{"compound": "Bi3FeMo2O12", "space_group": "C2/c", "method": "DFT-PBE", "remark": "in its own antiferromagnetic order", "total magnetic moment per atom [μB/atom]": 0.00}
{"compound": "MnPd", "space_group": "Pm-3m", "method": "optB86b-vdW", "remark": "in its own antiferromagnetic order", "total magnetic moment per atom [μB/atom]": 0.00}
{"compound": "cubic UN", "method": "rev-vdW-DF2", "total magnetic moment per atom [μB/atom]": 0.63}
{"compound": "CeCoIn5", "space_group": "P4/mmm", "method": "optB88-vdW", "remark": "in its own antiferromagnetic order", "total magnetic moment per atom [μB/atom]": 0.00}
{"compound": "cubic CoO", "space_group": "Fm-3m", "method": "DFT-r2SCAN", "remark": "in its own antiferromagnetic order", "total magnetic moment per atom [μB/atom]": 0.00}
{"compound": "inverse Heusler Fe2CoSi", "lab value": "saturation moment per atom 1.248 μB (inverse Heusler Xa (Hg2CuTi type))", "method": "OFR2", "total magnetic moment per atom [μB/atom]": 1.25}
{"compound": "tetragonal FeTe", "space_group": "P4/nmm", "method": "MS2", "total magnetic moment per atom [μB/atom]": 0.97}
{"compound": "B2 FeAl", "method": "optB88-vdW", "total magnetic moment per atom [μB/atom]": 0.33}
{"compound": "kagome metal CsTi3Bi5", "method": "r²SCAN+rVV10", "total magnetic moment per atom [μB/atom]": 0.00}
{"compound": "CuCd(SeO3)2", "space_group": "P21/c", "method": "BLYP", "remark": "it relaxed far from the starting structure; in its own antiferromagnetic order", "total magnetic moment per atom [μB/atom]": 0.00}
{"compound": "GdRh2Si2", "space_group": "I4/mmm", "method": "AM05", "remark": "in its own antiferromagnetic order", "total magnetic moment per atom [μB/atom]": 0.00}
{"compound": "VCo3", "space_group": "P63/mmc", "method": "OFR2", "total magnetic moment per atom [μB/atom]": 0.00}